Calculated properties

Calculations on M'-lutetium tantalate (P2/c, monoclinic) (+1% (100) biaxial strain) with DFT (PBEsol) yield a computed smallest valence-to-conduction band gap at the same k-point of 4.340 eV.
Calculations on Ba₂SrSb₂ (P3̄m1, trigonal) with WC yield a computed smallest valence-to-conduction band gap at the same k-point of 0.573 eV.
Calculations on Ba₃SSe₂ (P3̄m1, trigonal) (under biaxial strain of +2% in the (112̄0) plane, other dimensions fixed) with HSE06 hybrid DFT yield a computed smallest valence-to-conduction band gap at the same k-point of 3.142 eV, a total energy per atom referenced to zero strain of 7.595 meV/atom and an average of the two in-plane principal stresses (tension taken as positive) of 1.719 GPa.
Calculations on Pb₃P₂Se₆ (P3̄, trigonal) (+2% axial strain along [11̄00] at fixed cross-section) with HSE06 hybrid DFT yield a computed smallest valence-to-conduction band gap at the same k-point of 1.868 eV, a total energy per atom referenced to zero strain of 1.688 meV/atom and an axial stress under uniaxial loading (tensile positive) of 0.964 GPa.
With r2SCAN meta-GGA, we obtain for InGaAl₅N₇ (R3m, rhombohedral) a computed smallest valence-to-conduction band gap at the same k-point of 1.774 eV.
With DFT (PBEsol), we obtain for MgLa₂SiO₆ (R3̄, rhombohedral) (-3.6% (0001) biaxial strain) a computed smallest valence-to-conduction band gap at the same k-point of 3.671 eV.
With r2SCAN meta-GGA, we obtain for In4GaN5 (I-4) a computed smallest valence-to-conduction band gap at the same k-point of 0.191 eV. In experiments on Ga0.2In0.8N (alloy, P63mc), the band gap is 0.98 eV (film, 10 K, photoluminescence).
With r2SCAN+rVV10, we obtain for lead(II) oxide (P6₃mc, hexagonal) a computed smallest valence-to-conduction band gap at the same k-point of 1.659 eV. Experiment gives PbO (P4/nmm) a smallest direct gap of 2.84 eV (300 K, optical absorption).
Calculations on InAl₄As₄Sb (I4̄m2, tetragonal) (at a pressure of 4 GPa) with HSE06 hybrid DFT yield a computed smallest valence-to-conduction band gap at the same k-point of 1.704 eV and a median of the optical transition energies of 4.961 eV.
Calculations on MgO (I4/m) with r2SCANh yield a computed smallest valence-to-conduction band gap at the same k-point of 4.763 eV. When MgO (Fm-3m) is measured, the band gap is 8.0 eV (probably optical gap).
With GW (G₀W₀@r2SCAN), we obtain for Al2S3 (I41md) (on the lattice of Al2Se3) a computed smallest valence-to-conduction band gap at the same k-point of 5.037 eV. In the lab, unstrained Al2S3 (α, P61) shows a band gap of 4.1 eV (300 K).
Calculations on Sb₂AsS₂ (C2/m, monoclinic) (under biaxial strain of +2.25% in the (001) plane, other dimensions fixed) with HSEsol yield a computed smallest valence-to-conduction band gap at the same k-point of 0.765 eV.
Calculations on 51R-silicon carbide with DFT-LDA yield a computed smallest valence-to-conduction band gap at the same k-point of 3.058 eV. Experiment gives SiC (cubic, F-43m) a smallest direct gap of 6.0 eV (300 K).
With BLYP, we obtain for CsKInBi (R3m, rhombohedral) (at a pressure of 1 GPa) a computed smallest valence-to-conduction band gap at the same k-point of 0.789 eV.
With HSE12, we obtain for Ge₂SeTe (Pmn2₁, orthorhombic) a computed smallest valence-to-conduction band gap at the same k-point of 1.210 eV.
With r2SCAN+D3(BJ), we obtain for K₅CuAs₂ (R3̄m, rhombohedral) a computed smallest valence-to-conduction band gap at the same k-point of 1.202 eV.
Calculations on B7N4P3 (I-4m2) with TASK yield a computed smallest valence-to-conduction band gap at the same k-point of 1.146 eV.
Calculations on KLaHf₂O₆ (P4/mmm, tetragonal) (keeping the KLaTi₂O₆ lattice) with DFT (PBEsol) yield a computed smallest valence-to-conduction band gap at the same k-point of 3.495 eV.
With rVV10, we obtain for C4H16B5NO11 (P1) (+0.75% biaxial strain in the (001) plane) (remark: doubtful: the cell isn't fully relaxed) a computed smallest valence-to-conduction band gap at the same k-point of 5.172 eV.
Calculations on Sn₄S₃Se (Pmm2, orthorhombic) (keeping the Pb₄S₃Se lattice) with r2SCAN+rVV10 yield a computed smallest valence-to-conduction band gap at the same k-point of 1.006 eV. Experimentally, SnS0.75Se0.25 (alloy, orthorhombic, Pnma) has a smallest direct gap of 1.2 eV (film, UV-Vis transmission).
With r2SCAN meta-GGA, we obtain for MgAgScSe₃ (Cm, monoclinic) (keeping the MgAgGaSe₃ lattice) a computed smallest valence-to-conduction band gap at the same k-point of 2.083 eV.
With HSE06 hybrid DFT, we obtain for ScGe₂BiTe₅ (P3m1, trigonal) a computed smallest valence-to-conduction band gap at the same k-point of 0.981 eV.
With PBE0, we obtain for CaAu₂GeS₂Se₂ (C2, monoclinic) (-2.4% (100) biaxial strain) a computed smallest valence-to-conduction band gap at the same k-point of 3.031 eV.
With HSE06 hybrid DFT, we obtain for KRb₂Ag₃BiSb (R3m, rhombohedral) a computed smallest valence-to-conduction band gap at the same k-point of 1.840 eV and a hole conductivity effective mass (directional harmonic mean) of 0.715 m0.